First-principles data

[PET-MAD-S 1.6 (machine-learned potential)] SrZrPt4 (space group F-43m), ε_biax = +1.5% in the (110) plane, all other strains zero: energy relative to the unstrained cell = 4.501 meV/atom, mean in-plane stress, positive in tension = 2.680 GPa
[HSE03] SnS, sheet, -0.75% biaxial strain in its plane: computed smallest direct gap = 1.800 eV
[DFT-LDA] SrHfO3 (space group R3m): mean electronic relative permittivity = 4.367, long-wavelength refractive index (mean over directions) = 2.090, birefringence (extraordinary less ordinary index) = -0.001
[r²SCAN] Ta2NbMoP4 (space group P3m1), +1.5% biaxial strain in the (0001) plane: density of states within about 0.2 eV of the Fermi level = 0.285 states/eV per atom, energy relative to the unstrained cell = 6.274 meV/atom, mean in-plane stress, positive in tension = 4.554 GPa
[HSE06@PBE] GaAl3N4 (space group P-43m), -3% biaxial strain in the (001) plane, other dimensions held: computed band gap = 4.65 eV; vs experiment: Al0.75Ga0.25N (alloy, wurtzite, P63mc): band gap = 5.25 eV (film, 300 K, deep-UV photoluminescence)
[GGA-PBEsol] Ir3Pt (space group Imm2): density = 22.32 g/cm³, mean distance to the nearest neighbour = 2.707 Å, lattice constant a = 2.726 Å, lattice constant b = 8.946 Å, lattice constant c = 4.709 Å, mean distance from the Ir site to its 12 nearest neighbours = 2.727 Å
[MACE-MPA-0 (machine-learned potential)] Mg3ZnO4 (space group R3m), +2% biaxial strain in the (0001) plane: volume = 10.2 Å³ per atom
[MACE-MPA-0 (machine-learned potential)] HfZr2Ni3Al3 (space group Amm2), +3% isotropic strain within the (001) plane: volume = 16.4 Å³ per atom
[GGA-PBE] rock-salt TiN: bulk modulus = 279 GPa; vs experiment: bulk modulus = 318 GPa (rock-salt)
[PET-OMAD-S (machine-learned potential)] Ga3NPAs (space group Imm2): bulk modulus = 94 GPa
[PBE+U] Cs2Mn3GeF12 (space group R-3m): formation energy = -2.99 eV per atom
[GGA-PBEsol] CuAu-type Ga0.5In0.5P, ε_biax = +2.4% in the (001) plane, all other strains zero (remark: without LO-TO splitting): highest zone-center phonon = 316 cm⁻¹; vs experiment: unstrained Ga0.5In0.5P (alloy, F-43m): highest zone-centre phonon = 372 cm⁻¹ (infrared transmission)